Computed values

Q: What does r²SCAN give for IrNi2Mn3Si6 (C2/m)?
A: The bulk modulus B is 243 GPa.

Q: What does HSE give for BiSrCs (P4/nmm) (at 2 GPa)?
A: The calculated E_g^dir is 1.631 eV and the median of the energy distribution of optical transitions is 3.981 eV.

Q: What does BEEF-vdW give for tetragonal indium monotelluride (-2.4% biaxial strain in the (100) plane)?
A: The energy relative to the unstrained structure is 5.288 meV/atom and the mean in-plane stress σ_∥ (positive = tensile) is -1.027 GPa.

Q: What does MS2 give for tantalum nitride (P-62m) (+3% uniaxial strain along [1-100]) (remark: doubtful: the average over energy may be far from the value at the Fermi level itself, and can even change the other way)?
A: The electronic DOS in a window of about ±0.2 eV centered on the Fermi energy is 0.100 states/eV per atom.

Q: What does PET-OMat-S (machine-learned potential) give for NiMn5 (P-62m)?
A: The C44 is 80.88 GPa, the isotropic Poisson ratio (VRH) is 0.250, the longitudinal acoustic velocity (polycrystalline average) is 5.832 km/s, the speed of sound (shear waves, polycrystal) is 3.365 km/s and the Debye temperature from elastic wave velocities is 504.7 K.

Q: What does BEEF-vdW give for AlV5C2 (Immm) (remark: doubtful: it includes the strain energy of another functional's geometry)?
A: The E_form is -0.39 eV/atom.

Task: estimate the rev-vdW-DF2 result for alpha-molybdenum trioxide (+2.4% biaxial strain in the (010) plane).
Answer: energy relative to the unstrained structure 3.353 meV/atom and mean in-plane stress σ_∥ (positive = tensile) 1.972 GPa

Task: estimate the HSE06+D3 result for C12H12N2O2 (P-1) (at 3 GPa).
Answer: CBM effective mass 1.86 m_0

Q: What does GGA-PBEsol give for Bi2Cu3KRb2 (R-3m)?
A: The extinction coefficient κ (λ = 193 nm) is 1.514.

Task: estimate the GGA-PBEsol result for W2Se (C2/m).
Answer: E_form 0.08 eV/atom

In the lab, unstrained BaSi2 (Pnma) shows a volume of 29.03 Å³/atom (diffraction).
Q: What does r²SCAN give for orthorhombic barium disilicide (+0.75% biaxial strain in the (010) plane)?
A: The volume per atom is 29.8 Å3/atom.

Task: estimate the r²SCAN result for AgCo3Ru (R3m).
Answer: net magnetization 1.30 μ_B/atom

Task: estimate the rev-vdW-DF2 result for C8H6As2O2Te4 (P-1) (at 1.5 GPa).
Answer: electronic DOS in a window of about ±0.4 eV centered on the Fermi energy 0.131 states/eV per atom

Q: What does r²SCAN give for Pb3Pt3Se5Te (P3m1)?
A: The electronic DOS in a window of about ±0.4 eV centered on the Fermi energy is 0.443 states/eV per atom.

Task: estimate the GGA-PBEsol result for HfPbSiO5 (C2/c) (on the lattice of CaHfSiO5).
Answer: CBM effective mass 1.09 m_0

Q: What does GGA-PBEsol give for BaSr3Hf4O12 (Amm2)?
A: The CBM effective mass is 0.60 m_0.

Task: estimate the SevenNet-l3i5 (machine-learned potential) result for ZnCd2S3 (I4/mmm).
Answer: E_form -0.48 eV/atom

Q: What does GGA-PBEsol give for Ba4BiI5 (Immm)?
A: The calculated bandgap energy is 1.14 eV.

Task: estimate the PET-OMat-S (machine-learned potential) result for beta-BBO (BBO) (-2% uniaxial strain along [0001]).
Answer: energy relative to the unstrained structure 0.734 meV/atom and tension-positive uniaxial stress -0.854 GPa

Task: estimate the PBEsol+SOC result for PuO (R-3m) (+0.8% uniaxial strain along [1-100]).
Answer: maximum site-projected spin moment 4.326 Bohr magnetons and maximum absolute local orbital moment 1.859 Bohr magnetons

Experimentally, unstrained Mn2UGe2 (I4/mmm) has a volume of 17.12 Å³/atom (diffraction).
Q: What does GGA-PBEsol give for Mn2UGe2 (I4/mmm) (+3.6% biaxial strain in the (001) plane)?
A: The volume per atom is 16.3 Å3/atom.

Q: What does MACE-MPA-0 (machine-learned potential) give for PdCo4Fe2 (R3m)?
A: The C44 is 48.44 GPa, the isotropic Poisson ratio (VRH) is 0.346, the longitudinal acoustic velocity (polycrystalline average) is 5.294 km/s, the speed of sound (shear waves, polycrystal) is 2.566 km/s and the Debye temperature from elastic wave velocities is 373.6 K.

Q: What does GGA-PBEsol give for Al4Cu3Pt (Im-3m)?
A: The E_form is -0.40 eV/atom.

Task: estimate the GGA-PBEsol result for Fe9Hf2Sc (R-3m) (+1.5% biaxial strain in the (0001) plane).
Answer: net magnetization 1.12 μ_B/atom

Q: What does rev-vdW-DF2 give for diphosphorus trisulfide (Pnma)?
A: The harmonic mean of the directional hole effective masses is 0.638 m_0 and the median of the energy distribution of optical transitions is 3.278 eV.

Q: What does SOGGA give for HfNbCGe (P-3m1)?
A: The volume per atom is 14.6 Å3/atom.

Task: estimate the GGA-PBEsol result for CoRhSr2Si2 (P-4m2).
Answer: electronic DOS in a window of about ±0.2 eV centered on the Fermi energy 0.528 states/eV per atom

Task: estimate the DFT-LDA result for AlPt6Y2 (C2/m) (+1.5% biaxial strain in the (001) plane, other dimensions held).
Answer: electronic DOS in a window of about ±0.2 eV centered on the Fermi energy 0.434 states/eV per atom

Q: What does RS-DDH give for BaGe7P12 (R-3)?
A: The calculated E_g^dir is 1.600 eV.

Q: What does HSE give for OsNa2Cl6 (R-3) (-1.5% biaxial strain in the (0001) plane)?
A: The net magnetization is 0.22 μ_B/atom.

Q: What does GGA-PBEsol give for ZnCdS2 (P3m1) (+1% biaxial strain in the (0001) plane)?
A: The cell length a is 3.977 Å, the unit-cell edge length c is 19.46 Å, the mass density is 4.522 g/cm³, the mean nearest-neighbor separation is 2.391 Å, the minimum distance from S to its nearest neighbors is 2.319 Å and the d_max from S to its first coordination shell is 2.519 Å.

Task: estimate the optB88-vdW result for TaZrHfTe6 (R3).
Answer: electronic DOS in a window of about ±0.2 eV centered on the Fermi energy 0.558 states/eV per atom